Calculated properties

When PtPd₂Cs₂Se₄ (Fmmm) is calculated with rev-vdW-DF2, the cell volume per atom is 29 Å^3/atom. We ran PET-OMat-S+D3(BJ) (machine-learned potential) on 1T-HfSe2 (P-3m1) and found that its cell volume per atom is 24 Å^3/atom. When ZrHfN₂O (Cm) is calculated with DFT (r2SCAN), the cell volume per atom is 12 Å^3/atom. We ran DFT (LDA) on Cu3Pt (Pm-3m) and found that its cell volume per atom is 12 Å^3/atom. When Bi2Sb2STe5 (Cm) is calculated with PET-MAD-S 1.6 (machine-learned potential), the cell volume per atom is 34 Å^3/atom. We ran optB88-vdW on niobium(IV) selenide (P6₃/mmc) and found that its cell volume per atom is 23 Å^3/atom. In the lab, it shows a volume of 21.44 Å³/atom (diffraction). We ran PBE+D3(BJ) on MoW₃Te₈ (Pm) and found that its cell volume per atom is 25 Å^3/atom. We ran DFT (PBEsol) on W₆Ti (Fmmm) and found that its cell volume per atom is 16 Å^3/atom. We ran DFT (PBEsol) on dimanganese antimonide (P4/nmm) (remark: not the ground state) and found that its cell volume per atom is 16 Å^3/atom. In the lab, Mn2Sb (P4/nmm) shows a volume of 18.17 Å³/atom (diffraction). We ran SevenNet-0 (machine-learned potential) on Hf₂In₂O₇ (C2/m) and found that its cell volume per atom is 15 Å^3/atom. When rock-salt hafnium mononitride is calculated with DFT (PBE), the cell volume per atom is 12 Å^3/atom. Measurements on it find a volume of 11.53 Å³/atom (diffraction). When Mo3Co3Sn2Si2 (Pm) is calculated with r²SCAN+rVV10, the cell volume per atom is 15 Å^3/atom. We ran SevenNet-0+D3(BJ) (machine-learned potential) on Li₄GeS₃O (Cmc2₁) and found that its cell volume per atom is 16 Å^3/atom. We ran DFT (r2SCAN) on B1 lithium hydride and found that its cell volume per atom is 8 Å^3/atom. Experiment gives it a volume of 8.16 Å³/atom (diffraction). When Au₃InO₂ (R3̄m) is calculated with DFT (PBEsol), the cell volume per atom is 19 Å^3/atom. We ran DFT (LDA) on C₃Si₃N₈ (Pm) and found that its cell volume per atom is 8 Å^3/atom. We ran SevenNet-0 (machine-learned potential) on ZrHfBaCaO₆ (Pm) and found that its cell volume per atom is 15 Å^3/atom. When rock-salt tantalum monocarbide is calculated with PET-OMAD-S (machine-learned potential), the cell volume per atom is 11 Å^3/atom. In the lab, it shows a volume of 11.04 Å³/atom (diffraction). We ran DFT (PBEsol) on Os₄GeSn₃ (R3) and found that its cell volume per atom is 17 Å^3/atom. When Ge3Si3N8 (Imm2) is calculated with DFT (PBE), the cell volume per atom is 9 Å^3/atom. When GaBP₂ (P4̄m2) is calculated with SevenNet-0 (machine-learned potential), the cell volume per atom is 16 Å^3/atom. We ran PET-MAD-S 1.6 (machine-learned potential) on AlInGa2Sb4 (Pm) and found that its cell volume per atom is 31 Å^3/atom. When Zn₂SrSi₂ (Imm2) is calculated with DFT (PBEsol), the cell volume per atom is 19 Å^3/atom. When SnGeSeTe (Pm) is calculated with rev-vdW-DF2, the cell volume per atom is 28 Å^3/atom.